Computed values

rhombohedral BiGaInSb in R3m, neutral missing indium atom, supercell of 28 atoms / r²SCAN+D4 / density of states within about 0.4 eV of the Fermi level: 0.284 states/eV per atom
rhombohedral Hf4N5Zr in R-3m, neutral missing nitrogen atom (site 3 of 3), supercell of 30 atoms / DFT (PBE) / density of states within about 0.4 eV of the Fermi level: 0.324 states/eV per atom
hexagonal LaY in P-6m2 / DFT (PBEsol) / density of states within about 0.4 eV of the Fermi level: 1.662 states/eV per atom
BaMg2 in P63/mmc / DFT (r2SCAN) / density of states within about 0.4 eV of the Fermi level: 0.773 states/eV per atom
C40 Ge2Ta / PW91 / density of states within about 0.4 eV of the Fermi level: 0.334 states/eV per atom
Fe2P-type GePt2 / DFT (LDA) / density of states within about 0.4 eV of the Fermi level: 0.237 states/eV per atom
trigonal C3NbTa2 in P-3m1, nitrogen-for-carbon substitution (next to 3 Nb and 3 Ta), substitution level 1/12 / DFT (PBEsol) (remark: doubtful: the k-mesh, or the interpolation on it, may be too coarse) / density of states within about 0.4 eV of the Fermi level: 0.307 states/eV per atom
HgLi3 in Fm-3m / DFT (LDA) / density of states within about 0.4 eV of the Fermi level: 0.432 states/eV per atom
Nb4AlC3 in P63/mmc / DFT (PBEsol) / density of states within about 0.4 eV of the Fermi level: 0.292 states/eV per atom
trigonal Cr4HfN6Ta in P3m1 / AM05 (remark: not the ground state) / density of states within about 0.4 eV of the Fermi level: 0.635 states/eV per atom / spin polarisation near the Fermi level: 30.78 % / largest spin moment on one atom: 1.867 μB
Ta2Nb2C3 in R3m / DFT (PBE) / density of states within about 0.4 eV of the Fermi level: 0.356 states/eV per atom
orthorhombic BrInO3Sn in Pmmm, bismuth-for-tin substitution, substitution level 1/4 / DFT (PBE) / density of states within about 0.4 eV of the Fermi level: 0.265 states/eV per atom
monoclinic Mo3PtSe3Te5 in Pm / vdW-DF / density of states within about 0.4 eV of the Fermi level: 0.341 states/eV per atom
TiSnTe4 in P3m1, Al substituting for Sn, 1 in 4 / PBE+D3(BJ) / density of states within about 0.4 eV of the Fermi level: 0.560 states/eV per atom
trigonal Ge5Sn in P3m1 / DFT (r2SCAN) / density of states within about 0.4 eV of the Fermi level: 0.058 states/eV per atom
trigonal C4NbSi3 in P3m1 / DFT (PBEsol) / density of states within about 0.4 eV of the Fermi level: 0.311 states/eV per atom
cubic Al in Fm-3m / DFT (PBE) / density of states within about 0.4 eV of the Fermi level: 0.416 states/eV per atom
rock-salt ZrC in Fm-3m / revTPSS / density of states within about 0.4 eV of the Fermi level: 0.158 states/eV per atom
orthorhombic AgNaSc2Se3Te in Pmmm / DFT (PBEsol) / density of states within about 0.4 eV of the Fermi level: 0.259 states/eV per atom
bcc Fe in Im-3m / DFT (LDA) / density of states within about 0.4 eV of the Fermi level: 1.015 states/eV per atom / spin polarisation near the Fermi level: 27.05 % / largest spin moment on one atom: 2.035 μB [experiment: ordered moment = 2.2 μB (for Fe, neutron scattering)]
monoclinic Ge4Pd3Pt5Si4 in Cm / WC / density of states within about 0.4 eV of the Fermi level: 0.279 states/eV per atom
monoclinic Al5As2GaP4 in Cm / DFT (r2SCAN) / density of states within about 0.4 eV of the Fermi level: 0.191 states/eV per atom
monoclinic Ge3Ni4Pt4Si5 in Pm / DFT (r2SCAN) / density of states within about 0.4 eV of the Fermi level: 0.262 states/eV per atom
TaWN2 in P-6m2, P substituting for N, 1 in 18 / DFT (PBEsol) / density of states within about 0.4 eV of the Fermi level: 0.387 states/eV per atom
cubic AlGaNb6 in Pm-3 / DFT (r2SCAN) / density of states within about 0.4 eV of the Fermi level: 1.191 states/eV per atom / energy of mixing from Nb3Ga and Nb3Al in the Pm-3n structure: -4.117 meV/atom
cubic BaO6RuSrZr in F-43m / DFT (PBEsol) / density of states within about 0.4 eV of the Fermi level: 0.296 states/eV per atom / spin polarisation near the Fermi level: -54.27 % / largest spin moment on one atom: 1.379 μB / energy of mixing from Sr2ZrRuO6 and Ba2ZrRuO6 in the I4/m structure: 8.742 meV/atom
Zr2CN in P4/mmm, neutral N vacancy, 32-atom cell / DFT (PBE) / density of states within about 0.4 eV of the Fermi level: 0.251 states/eV per atom
B2 CdSr, neutral missing strontium atom, supercell of 32 atoms / PBE+D3(BJ) / density of states within about 0.4 eV of the Fermi level: 0.752 states/eV per atom
cubic B6Y in Pm-3m / DFT (LDA) / density of states within about 0.4 eV of the Fermi level: 0.117 states/eV per atom
Ag2CuSn in Pmm2 / r²SCAN+rVV10+SOC / density of states within about 0.4 eV of the Fermi level: 0.256 states/eV per atom
monoclinic Ge3Mo8Si3V2 in C2 / DFT (PBE) / density of states within about 0.4 eV of the Fermi level: 0.661 states/eV per atom
spinel Fe2GaO4 / DFT (PBE) / density of states within about 0.4 eV of the Fermi level: 0.402 states/eV per atom / spin polarisation near the Fermi level: -90.00 % / largest spin moment on one atom: 3.980 μB